We ran PET-OMat-S (machine-learned potential) on VGeSi in Fdd2 (+1.5% uniaxial strain along [100]) and found that its strain energy is 2.272 meV/atom and its tension-positive uniaxial stress is 3.457 GPa.
We ran DFT-LDA on CdZnSeTe in Pmm2 (-1% equibiaxial strain in (001)) and found that its maximum first-shell Se–neighbour separation r_max is 2.600 angstrom and its perpendicular strain ε⊥ along the (001) normal is 1.280 %.
When CaHg2Bi2 in P-3m1 is calculated with GGA-PBEsol, the mean atomic volume is 30 Å3/atom.
When Hf2ZrTiO8 in Pmm2 is calculated with DFT-LDA, the mean atomic volume is 10 Å3/atom.
We ran GLLB-SC on ScGe2SbTe5 in P3m1 and found that its directionally averaged hole effective mass (harmonic mean) is 0.166 mₑ.
We ran r²SCAN on Pb2ZrTiO6 in Amm2 and found that its directionally averaged hole effective mass (harmonic mean) is 0.593 mₑ.
When HfCo2 in Fd-3m (at 9 GPa) is calculated with GGA-PBE, the mean atomic volume is 13 Å3/atom. In experiments on HfCo2 (Fd-3m) at ambient pressure, the volume is 13.68 Å³/atom (diffraction).
We ran GGA-PBEsol on MgBi2TiO6 in R-3 (+0.5% equibiaxial strain in (0001)) and found that its a-axis lattice constant is 5.662 angstrom, its cell parameter along the c axis is 13.29 angstrom, its density is 7.917 g/cm3, its average nearest-neighbour interatomic distance is 2.060 angstrom, its shortest center-to-vertex distance in the Bi coordination polyhedron is 2.380 angstrom and its maximum first-shell Bi–neighbour separation r_max is 2.425 angstrom.
When Pd2SiGe in Pmc21 is calculated with SevenNet-0 (machine-learned potential) (remark: without LO-TO splitting), the ω_max(Γ) is 304 cm^-1.
When AuH4BiO4 in P2/m is calculated with PBE+D3(BJ), the density is 6.844 g/cm3, the average nearest-neighbour interatomic distance is 1.225 angstrom, the a-axis lattice constant is 4.079 angstrom, the unit-cell parameter b is 4.300 angstrom, the cell parameter along the c axis is 6.656 angstrom and the conventional unit-cell parameter β is 99.91 deg.
When LaRu2Ge2 in I4/mmm (lattice fixed to that of LaMn2Ge2) is calculated with GGA-PBE, the average nearest-neighbour interatomic distance is 2.591 angstrom and the ⟨d⟩ from the Ru site to its 4 NNs is 2.438 angstrom.
We ran r2SCAN+D3(BJ) on GaBNAs in P-6m2 and found that its calculated bandgap is 0.3 eV.
When Mg3SSe2 in P3m1 is calculated with HSE06@PBE, the calculated direct gap Eg,dir is 3.612 eV.
We ran DFT-LDA on SnMoS2Se2 in P3m1 (+0.75% equibiaxial strain in (0001)) and found that its density of electronic states g(E) within roughly 0.4 eV on either side of the Fermi level is 0.217 states/eV per atom.
We ran rigid-ion Morse (force field) on TiSi2O6 in C2 (+1.5% equibiaxial strain in (001)) and found that its mean atomic volume is 15 Å3/atom.
When TiTaAl6 in Cmmm (-3% equibiaxial strain in (010)) is calculated with rev-vdW-DF2, the density of electronic states g(E) within roughly 0.2 eV on either side of the Fermi level is 0.254 states/eV per atom.
We ran GGA-PBEsol on TiNiSi2 in P4/mmm (biaxially strained by +2% in the (001) plane, cell otherwise fixed) and found that its density of electronic states g(E) within roughly 0.2 eV on either side of the Fermi level is 0.477 states/eV per atom, its mean Fermi velocity ⟨vF⟩ is 4.280 10⁵ m/s, its strain energy is 10.31 meV/atom and its mean in-plane normal stress in the tension-positive convention is 7.127 GPa.
When Ba2PbTi3O9 in P4/mmm is calculated with MACE-MPA-0+D3(BJ) (machine-learned potential), the wavenumber of the lowest-lying optical phonon at the Brillouin zone centre (negative if imaginary) is -177.9 cm^-1.
When Pb8SeTe7 in C2/m is calculated with GGA-PBE, the shortest center-to-vertex distance in the Pb coordination polyhedron is 3.159 angstrom and the maximum first-shell Pb–neighbour separation r_max is 3.310 angstrom.
We ran HSE06@PBE on W2S3Se in P3m1 and found that its calculated bandgap is 1.3 eV.
We ran PBE+D3(BJ) on AuBr in P42/ncm (uniaxially strained by -0.75% along [100]) (remark: doubtful) and found that its directionally averaged hole effective mass (harmonic mean) is 0.706 mₑ.
We ran LAK on CaH12O6Cl2 in P321 and found that its electron effective mass is 0.45 mₑ.
We ran PET-OMat-S (machine-learned potential) on ZrO2 in P42/nmc (+1.5% shear strain between [001] and [100]) (remark: without LO-TO splitting) and found that its ω_max(Γ) is 622 cm^-1. In the lab, unstrained ZrO2 (tetragonal, P42/nmc) shows a highest zone-centre phonon of 648 cm⁻¹ (powder, Raman spectroscopy).
We ran rigid-ion Morse (force field) on Ba3SrSn4O12 in Pmm2 (uniaxially strained by -2.4% along [100]) (remark: doubtful) and found that its strain energy is 6.106 meV/atom and its tension-positive uniaxial stress is -5.926 GPa.